Computed values

Formula; Space group; System; Method; Remark; Result; measured
TaMoS4; P-6m2; (0001) plane strained biaxially by -2%; PBE+D3(BJ); -; "DOS within ~0.2 eV of E_F 0.386 states/eV per atom; strain energy 13.46 meV/atom; mean in-plane normal stress in the tension-positive convention -5.854 GPa"; -
AlBN2; Pmmn; at 6 GPa; rev-vdW-DF2; -; "maximum first-shell bond length around nitrogen 1.535 Å; relative change in volume ΔV/V_0 -8.733 %"; -
ZrNbF6; Fm-3m; (001) plane strained biaxially by +1.5%; PW91; -; DOS within ~0.2 eV of E_F 1.054 states/eV per atom; -
CdHgSe2; R3m; -; PBE; without LO-TO splitting; top zone-centre optical mode 169 cm^-1; -
IrAsI; -; sheet, +3% biaxial strain in its plane; LDA; -; "DOS within ~0.2 eV of E_F 0.818 states/eV per atom; strain energy 17.41 meV/atom; mean normal membrane stress (tension positive) 2.272 N/m"; -
BiTaO4; I41/a; constrained to the BiVO4 lattice; WC; -; computed lowest direct band-gap energy E_dir 3.333 eV; unstrained BiTaO4 (P-1): band gap 2.77 eV (powder, UV-visible diffuse reflectance)
FePdCo2; I4/mmm; -; EAM (force field); -; atomic volume 12 Å3/atom; -
In5Sb2As3; C2; -; vdW-DF-cx; -; formation energy from the elements -0.1 eV/atom; -